DFT results

GGA-PBE run on tetragonal Sr₂TiVO₆ (P4/mmm, No. 123), (100) biaxial strain, ε = +1.6% finished: average DOS within approximately ±0.2 eV of the Fermi level = 0.252 states/eV per atom, spin polarization ratio near the Fermi energy = 78.58 %, highest spin magnetic moment among all atomic sites = 0.836 μ_B, strain energy per atom = 6.257 meV/atom, ⟨σ∥⟩ (tension positive) = 5.333 GPa
GGA-PBEsol run on marcasite-type CrSb₂ (remark: not the ground state) finished: average DOS within approximately ±0.2 eV of the Fermi level = 0.551 states/eV per atom, spin polarization ratio near the Fermi energy = -93.36 %, highest spin magnetic moment among all atomic sites = 2.007 μ_B [measured: ordered moment 1.94 μB (marcasite, for Cr, neutron diffraction)]